First-principles data

MgTe (R3m), at 1.5 GPa by LC-ωPBE → calculated smallest valence-to-conduction band gap at the same k-point 8.047 eV; vs measured: MgTe (F-43m) at ambient pressure: band gap = 3.6 eV
HgAl4As4S (R3m), on the lattice of HgGa4As4S by HISS → calculated smallest valence-to-conduction band gap at the same k-point 2.486 eV